Calculated properties

Task: estimate the hybrid DFT (HSE06) result for GeY3SbS7 [P3m1].
Answer: calculated smallest valence-to-conduction band gap at the same k-point 1.751 eV

Q: What does hybrid DFT (HSE06) give for Zn2ScAl3O8 [R-3m] (biaxial ε∥ = +0.8%, (0001) plane)?
A: The calculated smallest valence-to-conduction band gap at the same k-point is 5.412 eV.

Task: estimate the hybrid DFT (HSE06) result for TiO2 [P42/nmc].
Answer: calculated smallest valence-to-conduction band gap at the same k-point 4.059 eV
Experiment gives TiO2 (anatase, I41/amd) a smallest direct gap of 3.98 eV (experiment quoted from earlier work).

Task: estimate the HSE06@PBE result for Y2O3 [P-421c] (+1.6% biaxial strain in the (110) plane).
Answer: calculated smallest valence-to-conduction band gap at the same k-point 4.937 eV
Experimentally, unstrained Y2O3 (Ia-3) has a band gap of 5.5 eV.

Q: What does PBE0 give for SnCl4 [P2/c]?
A: The calculated smallest valence-to-conduction band gap at the same k-point is 4.395 eV.

Q: What does PBE+D3(BJ) give for CuAlCl2Br2 [Cm]?
A: The calculated smallest valence-to-conduction band gap at the same k-point is 1.553 eV.
When CuAlCl2Br2 (alloy, P-42c) is measured, the optical gap is 4.39 eV (diffuse reflectance onset).

Q: What does hybrid DFT (HSE06) give for trigonal Mg3As2?
A: The calculated smallest valence-to-conduction band gap at the same k-point is 1.752 eV.
In the lab, Mg3As2 (cubic, Ia-3) shows a band gap of 2.6 eV.

Q: What does GW (G₀W₀@PBE) give for CsTlI2 [P-3m1]?
A: The calculated smallest valence-to-conduction band gap at the same k-point is 4.514 eV.

Q: What does rSCAN give for In8Te3Se3S2 [Pm]?
A: The calculated smallest valence-to-conduction band gap at the same k-point is 0.670 eV.

Task: estimate the GW (G₀W₀@PBE) result for HfGeO4 [I-4m2] (at p = 6 GPa).
Answer: calculated smallest valence-to-conduction band gap at the same k-point 5.522 eV

Q: What does revPBE+D3 give for AlN (uniaxial strain ε = -4.5% along [11-20])?
A: The calculated smallest valence-to-conduction band gap at the same k-point is 4.281 eV.
In the lab, unstrained AlN (2H, P63mc) shows a band gap of 6.2 eV (300 K).

Task: estimate the HSE06@PBE result for MgCdS2 [R3m] (-2% biaxial strain in the (0001) plane).
Answer: calculated smallest valence-to-conduction band gap at the same k-point 2.889 eV